SSbScSr [#129] / DFT-r2SCAN / cell volume per atom 26.4 Å3/atom
Na2MoO4 [Fd-3m] / r2SCAN+U+rVV10 / magnetic moment per atom 0.00 μB/atom
Li₂N₃SiY [#12] / DFT-r2SCAN / computed energy band gap 2.02 eV
ScAs [P63/mmc], (10-10) surface / DFT-r2SCAN (remark: on (10−10), N next to Sc, H to As) / final-state energy for NH₃ dissociation onto adjacent sites (r2SCAN) -0.18 eV
PS₄Zr₃ [#12] / DFT-r2SCAN / bulk elastic modulus 56 GPa
Co₃FeSi₈ [#221] / DFT-r2SCAN / D_calc 5.03 g cm⁻³ / E_coh per atom 5.00 eV per atom / total density of states (TDOS) at EF 0.495 per eV per atom
IrPd11Au4Sn10Sb6 [P-3m1], (10-10) surface / the study of adsorption in HSE06 (starting from r2SCAN's structures) (remark: on one of two sides that nearly tie) / E_ads(S) from HSE06 -0.10 eV / E_ads(H) − E_ads(S) (HSE06) -0.21 eV
Sc3Ti4WTc4Ru4 [Fm-3m] / DFT-r2SCAN / modulus of rigidity (G) 83 GPa / Young's modulus 220 GPa
AgAlS₂ [#115] / DFT-HSE06 / computed energy band gap 2.73 eV [experiment: AgAlS2 (I-42d): band gap = 3.13 eV (single crystal, room-temperature gap)]
stishovite (O₂Si) [#136] / DFT-r2SCAN / D_calc 4.27 g cm⁻³ / energy relative to the most stable decomposition products 143 meV atom⁻¹ / E_coh per atom 6.33 eV per atom [experiment: density = 4.28 g/cm³ (stishovite, ambient conditions), cohesive energy = 1809.7 kJ/mol, or 6.252 eV per atom (stishovite, 298 K, enthalpy of atomisation from thermochemical data)]
La₂MgO₆Si [#148] / DD-RSH-CAM with spin-orbit coupling / computed energy band gap 6.46 eV
Co₂Ni₁₃ [#2], (2-10) facet, slab: large / RPBE / energy of oxygen adsorption with the revised Perdew–Burke–Ernzerhof (RPBE) functional 0.16 eV
BeO₄W [#223], neutral tungsten-site vacancy (V_{W}) / DFT-r2SCAN / M_tot(with vacancy) − M_tot(pristine) 2 μB
Sr5Ru3H16 [R3m], gap: HSE06, wavelength: 589, thickness: 500 / r2SCAN with independent particles and HSE06's gap, at 589 nm / real part of the refractive index at 589 nm (provided the direct gap exceeds the photon energy) 2.13 / birefringence Δn at 589 nm for a photon energy below the direct gap 0.000
O₆TiY₃ [#148] / r2SCAN+U / computed energy band gap 1.67 eV
Fe₂SbTe₃ [#4] / DFT-r2SCAN / computed energy band gap 0.00 eV
Ag16PbMg7Ge8Se32 [P1] / HSEsol / computed energy band gap 1.48 eV
CuLi₁₅Ni₄O₃₂P₈ [#1] / r2SCAN+U (remark: the magnetic order is undecided) / max. atomic moment 1.69 μB / μ_0M_s 0.15 T / lowest energy among non-FM spin configurations, referenced to FM 0.0 meV per magnetic atom
CsGe₆Ni₁₀ [#123] / DFT-r2SCAN / modulus of rigidity (G) 21 GPa / Young's modulus 53 GPa
KGe3As3 [C2/m] / r2SCAN+rVV10 / cell volume per atom 26.4 Å3/atom
Zr3H5 [C2/m], (100) surface / DFT-r2SCAN / surface energy σ 1.55 J m⁻²
Si₄₀V₁₇ [#5] / DFT-r2SCAN / D_calc 4.43 g cm⁻³ / energy relative to the most stable decomposition products 79 meV atom⁻¹ / E_coh per atom 5.01 eV per atom / total density of states (TDOS) at EF 0.53 per eV per atom
Ni7Zn4Te2 [P4mm] / r2SCAN, with faces that a learned potential relaxed and DFT didn't / energy of formation of a 5 nm nanocrystal based on surface slabs optimised with an ML potential instead of DFT -0.053 eV per atom
L12 Pt3Sn [Pm-3m] / DFT-PBEsol / formation enthalpy -0.40 eV per atom [experiment: formation enthalpy = -200 kJ/mol (give or take 0.022, at 298 K, by direct calorimetry)]